| Compound | Symmetry | Case | experiment | Method | Remark | Result |
|---|---|---|---|---|---|---|
| InGa₅As₆ | P3m1 | -3% [0001] uniaxial strain | - | PBEsol | - | lattice parameter along the a axis 4.059 Å; c 19.44 Å; calculated density 5.465 g/cc; average nearest-neighbor distance 2.435 Å; shortest center-to-vertex distance in the As coordination polyhedron 2.409 Å; longest As–X distance (X = first-shell neighbor) 2.586 Å |
| Ti₂NbMoSi₈ | Pmm2 | - | - | PBE | - | volume per atom 14.5 Å³/atom |
| Pb₂ZrTiO₆ (PZT 50/50) | P4mm | -1% [001] uniaxial strain | PbZr0.5Ti0.5O3 (tetragonal perovskite, mainly c-axis oriented, slight rhombohedral content, P4mm): static permittivity = 250 (film, along c, 300 K, LCR meter) | PBE | - | low-frequency dielectric constant 92.3 |
| InAs (indium(III) arsenide) | - | -3% equibiaxial strain in (001) | - | GFN1-xTB (tight binding) | - | ΔE vs. the undeformed cell 7.205 meV atom⁻¹; average of the two in-plane principal stresses (tension taken as positive) -1.415 GPa |
| NbTaTi2Si4 | Pmm2 | - | - | PET-MAD-S 1.6 (machine-learned potential) | - | volume per atom 15.2 Å³/atom |
| Nb₂WMoS₈ | P3m1 | under biaxial strain of +3% in the (0001) plane, other dimensions fixed | - | GFN1-xTB (tight binding) | doubtful: it relaxed to a cell whose proportions differ from the given one's by over 8% | D(E) averaged from about 0.4 eV below to about 0.4 eV above EF 0.490 states/eV per atom; ΔE vs. the undeformed cell 16.79 meV atom⁻¹; average of the two in-plane principal stresses (tension taken as positive) 4.878 GPa |
| Nb₂Mo₂Se₅Te₃ | Pm | - | - | r2SCAN | - | D(E) averaged from about 0.4 eV below to about 0.4 eV above EF 0.376 states/eV per atom |
| ordered Zr₀.₅Ti₀.₅Si | P2₁/m | -0.5% equibiaxial strain in (010) | - | PBE | - | volume per atom 16.3 Å³/atom |
| AsF₅ (arsenic pentafluoride) | I4/m | at a pressure of 1 GPa | - | r2SCAN+D3(BJ) | - | theoretical E_gap 4.36 eV |
| H3AlO3 | P212121 | +1% biaxial strain in the (001) plane | - | PBE | doubtful | hole conductivity effective mass (directional harmonic mean) 2.673 m_e |
| TiTaCo₆ | P4/mmm | - | - | WC | - | D(E) averaged from about 0.2 eV below to about 0.2 eV above EF 1.210 states/eV per atom; spin polarization near the Fermi level -47.76 %; largest local magnetic moment (spin contribution) 1.033 Bohr magnetons |
| ordered Hf₀.₅Zr₀.₅O₂ | R-3m | - | - | vdW-DF-cx | - | theoretical E_gap 3.38 eV |
| Cs2BrI | P4/mmm | - | - | PET-OMAD-S (machine-learned potential) | - | volume per atom 51.4 Å³/atom |
| Y2CoAgBi2 | R3m | - | - | PBEsol | doubtful: the gap is so narrow that the bands may be crossed or inverted | theoretical Eg^dir 0.085 eV |
| γ-TiCu | - | -3% [001] uniaxial strain | unstrained TiCu (P4/nmm): volume = 14.22 Å³/atom (diffraction) | PBE | - | volume per atom 14.4 Å³/atom |
| GeSi₄C₄Sn | Imm2 | +1% equibiaxial strain in (001) | - | LDA | doubtful | ΔE vs. the undeformed cell 2.354 meV atom⁻¹ |
| ScInGa₂O₆ | R3 | - | - | SevenNet-l3i5 (machine-learned potential) | without LO-TO splitting | top zone-centre optical mode 608 cm-1 |
| Cu₂InGaO₄ | P-3m1 | +1.6% equibiaxial strain in (10-10) | - | PBE | without LO-TO splitting | top zone-centre optical mode 657 cm-1 |
| ordered Si₀.₅Ge₀.₅ | P6₃mc | relaxed from P63mc | Si0.5Ge0.5 (alloy, amorphous): optical gap = 1.43 eV (film, hydrogenated a-Si,Ge:H, about 50 at.% Ge, magnetron sputtered, Tauc plot) | GFN1-xTB (tight binding) | doubtful: the gap is so narrow that the bands may be crossed or inverted | theoretical E_gap 0.12 eV |
| rutile tantalum dioxide | - | - | - | PBE | - | formation energy -2.55 eV atom⁻¹ |
| Y2Sc3N5 | C2/m | +1.5% biaxial strain in the (001) plane | - | PBE | - | longest Sc–X distance (X = first-shell neighbor) 2.386 Å; ε⊥ (normal to the (001) plane) -0.736 % |
| Ta₅ZrC₃Si₃ | Cm | - | - | SevenNet-0 (machine-learned potential) | without LO-TO splitting | top zone-centre optical mode 630 cm-1 |
| VMnFe₄ | P-6m2 | - | - | WC | doubtful | total magnetic moment per atom 1.16 μ_B/atom |
| ordered Ga₀.₅Al₀.₅ | R-3m | - | - | PBEsol | - | calculated density 4.731 g/cc; average nearest-neighbor distance 2.879 Å; lattice parameter along the a axis 2.879 Å; c 14.19 Å; minimum Ga–neighbor distance d_min 2.879 Å |